First-principles data

formula, space group, case, theory, remark, result, observed
Cu4SnSiS6, Cm, -, HSE12, -, calculated band gap 1.24 eV, "Cu2Sn0.5Si0.5S3 (alloy, Cc): band gap = 1.4 eV"
Ir3Mn3Zr3Si2Ge, Imm2, -, PBEsol, -, bulk modulus 227 GPa, -
Pd2PtGe2, Cmc21, "(100) surface, 3.8 Å film", r2SCAN, -, density of states within about 0.2 eV of the Fermi level 0.612 states/eV per atom, -
BeCdSe2, Pna21, -, HSE06, -, calculated smallest direct gap 2.829 eV, -
VAg2KO4, I-42m, -, HSE06, -, calculated widest gap near the Fermi level 2.583 eV; calculated gap between filled and empty levels 2.583 eV, -
Sn2Ru, I4/mcm, "As_{Sn} defect, 1/16 substitution", optB88-vdW, doubtful: it includes the strain energy of another functional's geometry, substitution energy -0.12 eV, -
AgW3, Pm-3m, "v_{W}⁰ defect, supercell of 32 atoms, under tungsten-rich conditions", r2SCAN, -, formation energy 2.30 eV, -
GaInS2 (010) surface, P2_1/m, 11.0-Å-thick slab, PBEsol, -, electron affinity 3.78 eV, -
Hg2CdMgS4, I-42m, -, PBEsol, doubtful, mean electronic relative permittivity 7.461; long-wavelength refractive index (mean over directions) 2.732, -
InCuSiO4, Imma, "Ga_{Si} defect, 1/6 substitution", r2SCAN, -, net spin moment of the cell 1 μB; largest spin moment on one atom 0.305 μB, -
CuNb2CS2 (11-20) surface, P3m1, 10.0-Å-thick slab, SevenNet-0 (machine-learned potential), -, surface energy 0.94 J/m², -
Cs3PoSe, P-6, "Sb_{Po} defect (site 2 of 2), 1/6 substitution", TASK, -, net spin moment of the cell 0.989 μB; largest spin moment on one atom 0.305 μB, -
LaMg8, -, "thin (110)-oriented layer, film thickness ~14 Å, {100}-oriented with respect to the parent cubic axes", PBEsol, -, calculated band gap 0.00 eV, -
In7As3Sb4, C2/m, "Si substituting for In (next to 1 As and 5 Sb), 1 in 21", r²SCAN+SOC, doubtful: it includes the strain energy of another functional's geometry, substitution energy 0.85 eV, -
CaLa2Zn, P4/mmm, "neutral N interstitial, 32-atom cell, from the pure elements", MACE-MPA-0 (machine-learned potential), -, formation energy -2.31 eV, -
CuPt3Y2Ge4, C222, "Ni_{Pt} defect (4-fold site), 1/9 substitution", r²SCAN+rVV10, -, density of states within about 0.4 eV of the Fermi level 0.401 states/eV per atom, -